Calculated properties

LAK gives cubic Co2AgS4 [Fd-3m] (under an applied pressure of 7.5 GPa) a density of states within about 0.4 eV of the Fermi energy of 0.423 states/eV per atom.
r2SCAN0 predicts that rhombohedral CaIn2CdCl6 [R3] has a computed E_gap of 5.44 eV.
optB88-vdW gives cubic RbBaHgBi [F-43m] a ΔH_f of -0.68 eV/atom.
r²SCAN gives MgTiCl6 [R-3] a threshold energy for strong absorption (10 per micrometer) of 2.412 eV, a reflectance at 589 nm of 20.95 %, a refractive index at 589 nm of 2.688, an extinction coefficient k at 589 nm of 0.003, a refractive index at 193 nm of 1.730 and an extinction coefficient k at 193 nm of 0.940.
BEEF-vdW predicts that tetragonal NiCuAl2 [P4/mmm] has a ΔH_f of -0.44 eV/atom.
DFT-LDA predicts that rhombohedral Sr2PtGe [R3m] has a ΔH_f of -0.73 eV/atom.
bond-order (force field) predicts that hexagonal zinc telluride [P6422] (under an applied pressure of 2 GPa) (remark: doubtful: it relaxed to a cell whose proportions differ from the given one's by over 8%) has a V/N of 23.9 Å³/atom. Measurements on ZnTe (F-43m) at ambient pressure find a volume of 28.22 Å³/atom (diffraction).
HSE predicts that tetragonal ordered Zn2S0.5Se0.5Po [I-42m] has a unit-cell parameter a of 5.957 Å, a lattice parameter c of 11.90 Å, a crystal density of 6.216 g/cm^3, an average nearest-neighbor distance of 2.497 Å, a shortest Se nearest-neighbour distance of 2.535 Å and a d_max from Se to its first coordination shell of 2.535 Å.
HSE predicts that tetragonal Au4Ag4Cd [I4/mmm] has a V/N of 17.8 Å³/atom.
GGA-PBEsol gives tetragonal K2GeBr4 [I4/mmm] a crystal density of 3.250 g/cm^3, an average nearest-neighbor distance of 2.857 Å, a unit-cell parameter a of 5.418 Å, a lattice parameter c of 16.38 Å and an average nearest-neighbor distance at the 9-coordinate K site of 3.637 Å.
BEEF-vdW predicts that tetragonal CuSnBi [I4mm] (remark: doubtful) has a mean Fermi speed of 7.988 10⁵ m/s.
r²SCAN predicts that tetragonal Rb2LiAuH6 [I4/mmm] (ε_[100] = +0.5%, uniaxial) (remark: doubtful: two programs disagree under PBEsol) has a conduction-band effective mass of 0.96 m_e.
GGA-PBEsol gives Ba2AgCu4Sb3 [P-4m2] a V/N of 22.0 Å³/atom.
optB88-vdW gives NbSn4S6Se4 [P3m1] a ΔH_f of -0.49 eV/atom.
WC predicts that monoclinic CaNbVO6 [Cm] (+4.5% shear deformation between [010] and [100]) (remark: doubtful) has a conduction-band effective mass of 2.57 m_e.
r²SCAN predicts that rhombohedral caesium cyanide [R3m] has a ΔH_f of -0.44 eV/atom. Experimentally, CsCN (Pm-3m) has a formation enthalpy of -27 kcal/mol (298 K).